Computed values

Fe₅AlB₂ (iron aluminum boride) (I4/mcm) by DFT-r2SCAN -> volume 10 Å^3/atom
KLaCd2Te2S2 (R-3m) by r2SCAN+rVV10 -> volume 32 Å^3/atom
LaGaN₂ (lanthanum gallium nitride) (Cmcm) by DFT-r2SCAN -> volume 14 Å^3/atom
LaFe₃IrSb₁₂ (lanthanum iron iridium antimonide) (R3̄) by DFT-r2SCAN -> volume 23 Å^3/atom
Rb2YF5 (Pnma) by DFT-r2SCAN -> volume 18 Å^3/atom
TeSe₂ (C2) by r2SCAN+rVV10 -> volume 29 Å^3/atom
orthorhombic LaInO3 (Pnma) by DFT-r2SCAN -> volume 14 Å^3/atom [lab value: volume 13.97 Å³/atom (295 K, diffraction)]
CaAlZr₆N₈ (calcium aluminum zirconium nitride) (P3m1) by DFT-PBEsol -> volume 12 Å^3/atom